Calculated properties

1. Ta5Nb4Ni28 (space group C2/m): r2SCAN enthalpy of formation -0.30 eV atom⁻¹
2. TaNbNi4Zn2 intermetallic (space group P4/mmm): Meep, on r2SCAN wire-grid polarizer extinction ratio at 365 nm 43.3 dB, transmittance of the wire-grid polariser at a wavelength of 365 nm 62 %
3. MnFeCoNiB4 (space group Pm): r2SCAN magnetic moment 0.00 μB/atom
4. Mg5B6O2 (space group R-3m): r2SCAN enthalpy of formation -1.01 eV atom⁻¹
5. SrCuAsF (space group P4/nmm): r2SCAN+rVV10 energy width ΔE of the transparent range above the lowest plasmon resonance 0.51 eV, width of the spectral range with hyperbolic behavior 1.37 eV, chroma C* 15, color coordinate L* 49, CIELAB a* -13, colour coordinate b* -7
6. CaTa2N4 (calcium tantalum nitride) (space group R-3m): HSE06 highest Γ-point phonon frequency without LO–TO splitting (HSE06) 1051 1/cm, IR intensity of the strongest mode (HSE06) 4426 km/mol per formula unit, total IR intensity per unit volume (HSE06) 92.91 km/mol per Å³, HSE06-calculated ratio of the strongest infrared line's strength to the summed strength of all lines 49 %, HSE06 frequency of the most intense IR mode 555 1/cm
7. K2TiOS2 (space group P21/c): r2SCAN+rVV10 magnetic moment 0.00 μB/atom
8. TiPtSi (titanium platinum silicide) (space group Pnma), NSP calculation: HSE06 volume per atom 14.6 Å³/atom
9. Zr3TiN4 (space group I4/mmm): r2SCAN volume per atom 11.5 Å³/atom
10. YZrAl6 intermetallic (space group P4/mmm): isotropic Eliashberg theory in r2SCAN Tc (iso. Eliashberg, r2SCAN) 0.0 K
11. KAgSe2 (potassium silver selenide) (space group P4/mbm): r2SCAN+rVV10 magnetic moment 0.00 μB/atom
12. LiGaO2 (lithium gallium oxide) (space group P41212): HSE06 calculated minimum direct energy gap 5.12 eV, mass density 4.03 g/cc, energy relative to the most stable decomposition products 12 meV/atom; vs observed: LiGaO2 (Pna21): band gap 5.6 eV (powder, optical band gap); LiGaO2 (orthorhombic, class 2mm, Pna21): density 4.19 g/cm³
13. Cu2GaAlSe4 (copper gallium aluminum selenide) (space group I-4), (102) slab: r2SCAN surface energy γ 0.51 J m-2
14. Ti8NbGa2SbH3(001) (space group P4/mmm): PBEsol vacuum work function 4.03 eV
15. CuCoO2 delafossite, NSP calculation: r2SCAN+U enthalpy of formation -1.05 eV atom⁻¹
16. Ba3GeO (space group Pm-3m): r2SCAN+rVV10 magnetic moment 0.00 μB/atom